First-principles data

When α-bismuth niobate is calculated with r2SCAN0, the cell volume per atom is 13.7 Å³ per atom. In experiments on BiNbO4 (Pnna), the volume is 13.83 Å³/atom (diffraction). When D022 TiAl3 (space group I4/mmm) is calculated with r2SCAN+rVV10, the energy of cohesion is 4.47 eV/atom.